Within r2SCAN meta-GGA, KTa(AsO4)2 (P-3m1, No. 164) is found to have a V/N of 15.6 Å³/atom.
CdI2-type TiCl2 (P-3m1) was studied in r2SCAN meta-GGA, where its V/N equals 23.1 Å³/atom.
MgHgCoWO6 (P1, No. 1) was studied in r²SCAN+U, where its V/N equals 13.4 Å³/atom.
Within r2SCAN meta-GGA, Gd2ThO2N2 (R-3m, No. 166) is found to have a V/N of 15.5 Å³/atom.
Ca4Ag4Cd (I4/mmm, No. 139) was studied in DFT (PBEsol), where its V/N equals 26.3 Å³/atom.
Tm3AuN (Pm-3m, No. 221) was studied in r2SCAN meta-GGA, where its V/N equals 19.9 Å³/atom.
Within r2SCAN meta-GGA, B2 PdZn (Pm-3m, No. 221) is found to have a V/N of 13.9 Å³/atom. As measured, PdZn (P4/mmm) has a volume of 14.06 Å³/atom (diffraction).
Within r2SCAN meta-GGA, IrPt8 (R-3) (no spin) is found to have a V/N of 15.2 Å³/atom.
Within DFT (PBE), MnFeF6 (P21/c, No. 14) is found to have a V/N of 13.5 Å³/atom.
SrAgBi (P63mc, No. 186) was studied in r2SCAN meta-GGA, where its V/N equals 30.2 Å³/atom. In the lab, SrAgBi (P63/mmc) shows a volume of 29.10 Å³/atom (diffraction).
Within r2SCAN meta-GGA, SOCl2·H2O (P21, No. 4) is found to have a V/N of 18.1 Å³/atom.
PbCo2(HPO3)3 (R3m, No. 160) was studied in r²SCAN+U, where its V/N equals 11.6 Å³/atom. In experiments on it, the volume is 11.55 Å³/atom (293 K, diffraction).